α-V2O5 [Pmmn], fluorine substituting for oxygen (F(O)), site 4e at 0.25 0.1 0.49 by HSE06 → zero-phonon line energy E_ZPL for capture of a hole by the defect with charge 0 2.13 eV, Franck-Condon shift dFC for capture of a hole by a center of charge 0 0.88 eV, mean phonon energy of the q → q + 1 hole-capture transition with q = 0 96 meV, lower bound on the Huang–Rhys factor S for hole capture in charge state 0 9.2, crossing-point barrier for nonradiative multiphonon hole capture by the center in charge state 0 0.45 eV, PL peak position for radiative hole capture by the 0 charge state 1.26 eV
orthorhombic CuTaS3(1 0 1) surface [Pnma], Cu-terminated, with S beneath, from the bulk band edges by HSE06 → ionization energy 5.71 eV
Hg2(AsO4)F [C2/c], interstitial F by r²SCAN with HSE06 band edges (remark: further charges may be stable) → trap level Et − Ev (0/1-) 0.57 eV, trap depth Ec − Et (0/1-) 1.63 eV
orthorhombic Pd5In3(0 1 0) surface [Pbam], Pd-terminated, with In beneath by r²SCAN → E_vac − EF 4.35 eV
(In0.625Lu0.375)2O3 [Ia-3], random solid solution by r²SCAN → ΔHf -2.58 eV/atom
MnPt4Zn3 [I4/mmm], (114) surface, ending in MnPt4Zn3 over MnPt4Zn3 by r²SCAN → surface energy σ 1.53 J m⁻²
orthorhombic YPdSn(1 0 0) surface [Pnma], Y-terminated, with PdSn beneath by r²SCAN → E_vac − EF 2.71 eV
orthorhombic NaCdAs [Pnma], cadmium on the arsenic site (Cd(As)) by r²SCAN with HSE06 band edges → trap level Et − Ev (1+/0) 0.23 eV, trap depth Ec − Et (1+/0) 0.00 eV
cubic ordered AlSb0.75As0.25 [P-43m], silicon substituting for aluminum (Si(Al)), in the growth that favours it most by r²SCAN+rVV10 with HSE06 band edges → E_form at the VBM (q = +1) 0.05 eV, E_form at the VBM (q = 0) 1.45 eV, E_form at the VBM (q = -1) 3.25 eV
tetragonal MgBeSe2 [I-42d], beryllium self-interstitial (Be(i)), in the growth that favours it most by r²SCAN with HSE06 band edges → E_form at the VBM (q = +2) -1.63 eV, E_form at the VBM (q = +1) 1.05 eV, E_form at the VBM (q = 0) 3.38 eV, E_form at the VBM (q = -1) 7.30 eV, E_form at the VBM (q = -2) 11.27 eV
orthorhombic LaRh(0 0 1) surface [Cmcm], terminated by a half layer of LaRh, with LaRh beneath by r²SCAN → vertical relaxation of surface lanthanum (negative towards the centre of the slab) -0.27 Å, vertical relaxation of surface rhodium (negative towards the centre of the slab) -0.42 Å
cubic Ti2C [Fd-3m], isolated Sb impurity by r²SCAN (remark: it replaces Ti) → enthalpy of dissolution per solute atom at saturation 4.96 eV, solute relaxation volume 2.3 Å³ per solute atom
cubic Cu13Ge3MoS16(1 0 0) surface [P-43n], terminated by Cu5Ge (out of Cu7Ge), with 8 S, Cu6Ge2Mo, 8 S, Cu7Ge and 8 S beneath and, on the other side, terminated by 2 Cu (out of Cu7Ge), with 8 S beneath by r²SCAN → average surface formation energy 0.71 J m⁻², isotropic part of the mean tensile surface stress -0.2 N/m
monoclinic Ag2Al2Te3S [C2], tellurium vacancy (V(Te)), site 2a at 0 0.7 0 by HSE06 → trap level Et − Ev (2+/0) 0.64 eV, trap depth Ec − Et (2+/0) 1.52 eV, trap level Et − Ev (0/1-) 1.47 eV, trap depth Ec − Et (0/1-) 0.69 eV, trap level Et − Ev (1-/2-) 1.67 eV, trap depth Ec − Et (1-/2-) 0.49 eV
chalcopyrite CuGaS2 by r²SCAN → cell volume per atom 18.6 Å^3/atom [experimental value: volume = 18.75 Å³/atom (diffraction)]
NiAs-type CrTe(10-10) surface, Te-terminated, with 2 Cr beneath by r²SCAN → mean of the two principal surface stresses (tension positive) 1.5 N/m